Computed values

Within PET-OMat-S+D3(BJ) (machine-learned potential), trigonal In6Ga6S6Te5Se in P31m, #157 is found to have a formation energy of -0.40 eV per atom. Within DFT-PBE, the (010) surface of monoclinic InGaAlP3 in Cm, #8 (6.0 Å thick film) is found to have an ionization energy of 5.47 eV. monoclinic CdZnW2O8 in P2, #3 was studied in DFT (LDA), where its calculated widest gap near the Fermi level equals 2.853 eV and its calculated gap between filled and empty levels equals 2.853 eV. The (110) surface of tetragonal V2RuFe in P4/mmm, #123 (6.2 Å thick film) was studied in DFT-PBE (remark: doubtful), where its magnetic moment equals 0.02 μB per atom. Ag on the Pd site in pyrite-type PdSe2 (1 in every 8 substituted) was studied in DFT-r2SCAN, where its substitution energy equals 0.50 eV. S on the Ge site (site 5 of 5) in monoclinic SiGe in Cm, #8 (1 in every 15 substituted) was studied in AM05 (remark: doubtful: it includes the strain energy of another functional's geometry), where its substitution energy equals 1.44 eV. Within DFT-r2SCAN, As on the Si site (next to 5 Si and 5 W) in orthorhombic TaW3Si8 in Fmmm, #69 (1 in every 16 substituted) is found to have a density of states within about 0.4 eV of the Fermi level of 0.186 states/eV per atom. Within DFT-PBEsol, the (11-20) surface of rhombohedral Cs2TiCl3Br3 in R3m, #160 (3.7 Å thick film) is found to have a calculated band gap of 2.00 eV. Within DFT-PBEsol, the (11-20) surface of HfZrN2 in P-6m2 (6.3 Å film) is found to have a work function of 3.77 eV. monoclinic ZnCd3TeSe2S in Cm, #8 was studied in Stillinger-Weber (force field), where its shear modulus (Hill average) equals 30.32 GPa, its Young's modulus (Hill average) equals 77.29 GPa, its highest zone-centre vibration of the computed cell equals 387.9 cm⁻¹, its energy of mixing from Zn4TeSe2S and Cd4TeSe2S in the P-42m structure equals 10.28 meV/atom, its Poisson's ratio (Hill average) equals 0.275 and its longitudinal speed of sound in a polycrystal equals 4.208 km/s. Within DFT-PBEsol, the (001) surface of diamond cubic Si in Fd-3m (5.4 Å film, hydrogen-capped) is found to have a distance between the film's outermost nuclei other than H of 4.025 Å and a shortest distance between two atoms other than H of 2.339 Å. Within PBE+D4, HgZnO2 in Cmmm (remark: doubtful: it includes the strain energy of another functional's geometry) is found to have a formation energy of -0.81 eV per atom. Within WC, rock-salt ScSb in Fm-3m is found to have a density of states within about 0.2 eV of the Fermi level of 0.184 states/eV per atom and a mean Fermi velocity of 6.558 10⁵ m/s. The (100) surface of GaAl in Cmmm (6.1 Å film) was studied in DFT-PBEsol, where its surface energy equals 0.83 J/m². Within DFT-r2SCAN, the (001) surface of orthorhombic NiFe in Pmma, #51 (4.3 Å thick film) is found to have a surface energy of 2.08 J/m². Sn on the Sb site in trigonal Ga3PAsSb in P3m1, #156 (1 in every 4 substituted) was studied in DFT (LDA) (remark: doubtful: it includes the strain energy of another functional's geometry), where its substitution energy equals 0.46 eV. Within HSE06@PBE, a sheet of trigonal H2P2ZrO6 in P-3m1, #164 (layer count 2) is found to have a calculated band gap of 6.40 eV. The (001) surface of monoclinic BaNi2As2 in C2/m, #12 (3.9 Å thick film) was studied in DFT-PBEsol, where its surface energy equals 0.77 J/m². Within DFT-r2SCAN, the (101) surface of rutile GeO2 (4.8 Å thick film) is found to have an ionization energy of 8.58 eV. The (111) surface of Cu2O in Pn-3m (4.9 Å film) was studied in PBEsol+D3(BJ), where its ionization energy equals 5.24 eV. Measurements on it find an ionisation energy of 5.78 eV ((111) face, 90 K, 6 eV laser photoemission). Within DFT-PBEsol, the (010) surface of Ge3Sn in P21/m (8.2 Å film, hydrogen-capped) is found to have a distance between the film's outermost nuclei other than H of 6.655 Å and a shortest distance between two atoms other than H of 2.445 Å. Within DFT-PBEsol, the (100) surface of tetragonal Cu2As in P4/nmm, #129 (9.4 Å thick film) is found to have a work function of 4.89 eV. Within revPBE, the (100) surface of tetragonal YTiGe in P4/nmm, #129 (8.0 Å thick film) is found to have a density of states within about 0.2 eV of the Fermi level of 1.288 states/eV per atom. Within DFT-HSE06, a sheet of SbInSeTe2 (remark: doubtful) is found to have an electron affinity of 4.15 eV. Bi on the Te site (site 3 of 3) in trigonal Rb2TeS in P3, #143 (1 in every 9 substituted) was studied in DFT (LDA), where its net spin moment of the cell equals 1 μB and its largest spin moment on one atom equals 0.666 μB. rhombohedral InAlZnO4 in R3m, #160 was studied in DFT-r2SCAN, where its volume equals 11.2 Å³ per atom. Within MACE-MPA-0 (machine-learned potential), monoclinic Mg3BeO4 in Cm, #8 is found to have a highest zone-centre vibration of the computed cell of 677.4 cm⁻¹. trigonal Al5GaP3As3 in P31m, #157 was studied in DFT-PBE, where its electron effective mass equals 0.35 electron masses. The (100) surface of monoclinic GaAl5 in C2/m, #12 (6.0 Å thick film) was studied in DFT-PBEsol, where its mean distance to the nearest neighbour equals 2.799 Å, its distance between the film's outermost nuclei equals 4.205 Å and its shortest distance between two atoms equals 2.795 Å. trigonal Cd2AsCl in P3m1, #156 was studied in DFT-PBE, where its lattice constant a equals 4.506 Å, its lattice constant c equals 7.041 Å, its density equals 4.495 g/cm³, its mean distance to the nearest neighbour equals 2.649 Å and its shortest distance between two atoms equals 2.574 Å. The (110) surface of cubic Mn in Fm-3m, #225 (16.1 Å thick film) was studied in PET-OMat-S (machine-learned potential), where its surface energy equals 2.77 J/m². C on the N site in WC-type VN (dopant: C, 25%) was studied in PW91 (remark: doubtful), where its density of states within about 0.4 eV of the Fermi level equals 0.482 states/eV per atom.